DFT results

| formula | symmetry | system | lab value | theory | remark | theoretical E_gap [eV] |
|---|---|---|---|---|---|---|
| CdMgTe2 | Pmm2 | - | - | HSE06 | - | 2.26 |
| CrNiO₃ | R3̄ | - | - | HSE06 | doubtful | 1.91 |
| Fr2Mn2BrCl5 | Amm2 | - | - | RS-DDH | not the ground state | 5.65 |
| Mn₃Ir | Pm3̄m | - | band gap = 0 eV (L12 (AuCu3 type), metallic, no gap) | r2SCAN | - | 0.00 |
| GeS2 | Pna21 | - | GeS2 (phase not stated): band gap = 3.4 eV | DD-RSH-CAM | - | 4.05 |
| CdRhF6 | R-3 | on the lattice of HgRhF6 | - | HISS | - | 3.55 |
| ErSeF | P4/nmm | same cell size and shape as ErSF | - | r2SCAN | - | 0.00 |
| Ca₂HfZrSb₃P | Pm | - | - | HSE06 | - | 0.00 |
| In2Ga2PSb3 | Cm | - | - | HSE06 | - | 0.60 |
| SrPtAs | P-6m2 | - | SrPtAs (P63/mmc): band gap = 0 eV (a metal, no gap) | PBEsol+SOC | - | 0.00 |
| Ca3Bi2 | P-3m1 | - | - | PBEsol+D3(BJ) | - | 0.30 |
| SrGaTaO₅ | C2/c | - | - | HSE06 | - | 5.25 |
| InLiSn | F4̄3m | - | - | LDA (VWN) | - | 0.00 |
| ZrVCSi | P-3m1 | - | - | PBEsol | - | 0.00 |
| Cs₂TlVSe₄ | I4̄2m | -2.25% axial strain in the [110] direction | - | r2SCAN | - | 1.85 |
| Lu2Se3 | P21/m | - | - | HSE12 | - | 1.82 |